tetragonal CuSrSF (P4/nmm) / hybrid DFT (HSE06) / calculated least direct gap 2.87 eV [expt.: band gap 3.1 eV]
rhombohedral ScY2O3N (R3m) / hybrid DFT (HSE06) / calculated least direct gap 3.88 eV